We ran HSE12 on CuCo3W2 in R-3m and found that its vt (polycrystal) is 2.533 km s⁻¹ and its Debye temperature from elastic constants is 362.6 K. When zinc-blende gallium antimonide in F-43m is calculated with rev-vdW-DF2, the vt (polycrystal) is 2.291 km s⁻¹ and the Debye temperature from elastic constants is 243.0 K. Measurements on it find a transverse speed of sound of 2.52 km/s and a Debye temperature of 265.5 K (sphalerite, from elastic constants, from elastic moduli, at 0 K). We ran r2SCAN on Co9FeTi2 in P4/mmm (remark: doubtful) and found that its vt (polycrystal) is 2.983 km s⁻¹ and its Debye temperature from elastic constants is 442.2 K. We ran PBEsol on In5P3As2 in C2 and found that its vt (polycrystal) is 2.416 km s⁻¹ and its Debye temperature from elastic constants is 269.4 K. We ran EAM (force field) on Cu5AuAg2 in Imma and found that its vt (polycrystal) is 1.467 km s⁻¹ and its Debye temperature from elastic constants is 204.5 K. We ran HSE06 on CuHf3 in P4/mmm and found that its vt (polycrystal) is 2.157 km s⁻¹ and its Debye temperature from elastic constants is 264.0 K. We ran PBEsol on SnGe in Pmma and found that its vt (polycrystal) is 2.236 km s⁻¹ and its Debye temperature from elastic constants is 242.5 K. We ran r2SCAN on Ag2KCs3As2 in Pm and found that its vt (polycrystal) is 1.256 km s⁻¹ and its Debye temperature from elastic constants is 127.6 K. We ran r2SCAN on AlGa2InAs4 in I-4 and found that its vt (polycrystal) is 2.881 km s⁻¹ and its Debye temperature from elastic constants is 329.7 K. When NiRu2Ti in P4/mmm (in the WRu2Ni lattice) is calculated with r2SCAN, the vt (polycrystal) is 3.148 km s⁻¹ and the Debye temperature from elastic constants is 442.4 K. We ran PBEsol on V2CsS2O in P4/mmm and found that its vt (polycrystal) is 3.130 km s⁻¹ and its Debye temperature from elastic constants is 388.6 K. We ran PET-OMat-S (machine-learned potential) on Ag3ZrSe4 in Pc and found that its vt (polycrystal) is 0.887 km s⁻¹ and its Debye temperature from elastic constants is 98.37 K. We ran PBEsol on Al4InSb4As in I-4 and found that its vt (polycrystal) is 2.515 km s⁻¹ and its Debye temperature from elastic constants is 272.1 K. When Mo3WTa4 in Fmmm is calculated with EAM (force field), the vt (polycrystal) is 2.479 km s⁻¹ and the Debye temperature from elastic constants is 323.1 K. We ran PBEsol on CdSr2O2I2 in C2/m and found that its vt (polycrystal) is 1.729 km s⁻¹ and its Debye temperature from elastic constants is 196.2 K. When Al in Fm-3m is calculated with r2SCAN, the vt (polycrystal) is 4.010 km s⁻¹ and the Debye temperature from elastic constants is 530.0 K. As measured, it has a transverse speed of sound of 3100 m/s (fcc, 293 K) and a Debye temperature of 428 K (fcc). When CoTaSi in F-43m is calculated with PBEsol, the vt (polycrystal) is 3.416 km s⁻¹ and the Debye temperature from elastic constants is 464.8 K. When SnCaN2 in Pmmn is calculated with r2SCAN, the vt (polycrystal) is 3.189 km s⁻¹ and the Debye temperature from elastic constants is 426.4 K. We ran PBEsol on PdY in Cmcm (in the YCu lattice) and found that its vt (polycrystal) is 2.047 km s⁻¹ and its Debye temperature from elastic constants is 249.8 K. When PtV2Nb2 in Pm (55% unlike-species pairs, Pm ordering) is calculated with PET-MAD-S 1.6 (machine-learned potential), the vt (polycrystal) is 2.321 km s⁻¹ and the Debye temperature from elastic constants is 311.2 K. We ran PBEsol on RuAl2 in Pnma and found that its vt (polycrystal) is 3.763 km s⁻¹ and its Debye temperature from elastic constants is 520.5 K. When RuAl2 (orthorhombic TiSi2 type, Fddd) is measured, the Debye temperature is 520 K (ceramic, from elastic constants, ultrasonic pulse echo). When Ni5Pd in P-62m is calculated with r2SCAN, the vt (polycrystal) is 2.728 km s⁻¹ and the Debye temperature from elastic constants is 405.3 K. We ran PBEsol on Ni9Fe2Cr in P4/mmm and found that its vt (polycrystal) is 3.546 km s⁻¹ and its Debye temperature from elastic constants is 535.5 K. When Hg2PdK2Cl8 in C2/m is calculated with rVV10, the vt (polycrystal) is 1.432 km s⁻¹ and the Debye temperature from elastic constants is 160.5 K. When MnCu2Pt2 in R-3m (in the Pt2Cu2Al lattice) is calculated with r2SCAN, the vt (polycrystal) is 2.267 km s⁻¹ and the Debye temperature from elastic constants is 315.7 K. When W5Nb2Ta in Amm2 is calculated with PET-MAD-S 1.6 (machine-learned potential), the vt (polycrystal) is 2.268 km s⁻¹ and the Debye temperature from elastic constants is 295.4 K. We ran r2SCAN on CoPtNi6 in P-6m2 and found that its vt (polycrystal) is 2.256 km s⁻¹ and its Debye temperature from elastic constants is 338.2 K. We ran r2SCAN on NiSr2O3F in P4/nmm and found that its vt (polycrystal) is 3.253 km s⁻¹ and its Debye temperature from elastic constants is 455.9 K. When Li2MgSiS4 in I-42m is calculated with PBEsol, the vt (polycrystal) is 3.011 km s⁻¹ and the Debye temperature from elastic constants is 371.7 K. We ran PBEsol on Ag3Gd3Si2Ge in P-62m and found that its vt (polycrystal) is 2.510 km s⁻¹ and its Debye temperature from elastic constants is 306.4 K. We ran PBEsol on UIr2Si2 in I4/mmm and found that its vt (polycrystal) is 2.866 km s⁻¹ and its Debye temperature from elastic constants is 377.2 K. We ran MACE-MPA-0 (machine-learned potential) on ZnHg2MgSe4 in Ama2 and found that its vt (polycrystal) is 1.618 km s⁻¹ and its Debye temperature from elastic constants is 177.9 K.